## InGe₂ (space group C2/m, #12)
HISS results
remark: doubtful
volume per atom: 21.0 A^3/atom

## ZnTe, at p = 2 GPa
PET-OMat-S (machine-learned potential) results
volume per atom: 28.3 A^3/atom
expt.: ZnTe (F-43m) at ambient pressure: volume 28.08 Å³/atom (diffraction)

## NaCd₂GaO₄ (space group I4̄2m, #121)
PBEsol results
volume per atom: 14.5 A^3/atom

## Sc₂CoPd (space group P4/mmm, #123)
optB88-vdW results
volume per atom: 16.5 A^3/atom

## MgIn₃Sc₄Ni₂ (space group Amm2, #38)
MACE-MPA-0 (machine-learned potential) results
volume per atom: 20.2 A^3/atom

## MoSiC₂ (space group R3m, #160)
PBEsol results
volume per atom: 11.5 A^3/atom

## ordered GaSe₀.₅S₀.₅ (space group R3m, #160)
LDA results
volume per atom: 18.6 A^3/atom

## ordered Sn₀.₄Ge₀.₆Se₀.₂Te₀.₈ (space group R3m, #160), biaxial ε∥ = -0.8%, (112̄0) plane
r2SCAN+rVV10 results
volume per atom: 27.8 A^3/atom

## 3R-MoSe₂ (space group R3m, #160)
LDA results
volume per atom: 19.7 A^3/atom

## IrSb₂ (space group Fm3̄m, #225)
r2SCAN results
volume per atom: 22.4 A^3/atom

## ordered In₀.₇₅Al₀.₂₅As₀.₅Sb₀.₅ (space group Cmm2, #35)
HISS+SOC results
volume per atom: 29.6 A^3/atom

## PbCd₃TeSSe₂ (space group Cm, #8)
r2SCAN results
volume per atom: 30.6 A^3/atom

## SnSi₅ (space group I4̄m2, #119)
GFN1-xTB (tight binding) results
volume per atom: 23.4 A^3/atom

## NbMo3S8 (space group R3m)
HSE06+D3(BJ) results
volume per atom: 16.6 A^3/atom

## CdTe
PET-OMat-S (machine-learned potential) results
volume per atom: 36.4 A^3/atom
expt.: volume 34.01 Å³/atom (diffraction)

## WAs₂ (space group C2/m, #12), biaxial ε∥ = +1%, (001) plane
r2SCAN results
volume per atom: 17.2 A^3/atom

## NiV (space group Pm-3m)
HSEsol results
volume per atom: 12.2 A^3/atom

## Al5P4Sb (space group R3m)
PET-OMat-S (machine-learned potential) results
volume per atom: 22.5 A^3/atom

## RhAsSe (space group P2₁3, #198), at p = 20 GPa
r2SCAN+D3(BJ) results
volume per atom: 15.7 A^3/atom

## Ti₆InSn₂ (space group P6̄2m, #189)
r2SCAN+SOC results
volume per atom: 19.0 A^3/atom

## VRuCoSi₃ (space group R3m, #160), biaxial ε∥ = +1%, (0001) plane
HSE06 results
volume per atom: 14.0 A^3/atom

## NaScBi₂O₆ (space group R3, #146), biaxial ε∥ = -3%, (0001) plane
MACE-MPA-0 (machine-learned potential) results
volume per atom: 14.1 A^3/atom

## AlTlBi₂ (space group I4̄2d, #122)
r2SCAN results
volume per atom: 36.4 A^3/atom

## K2Au2ICl3 (space group Cm)
r2SCAN results
volume per atom: 36.2 A^3/atom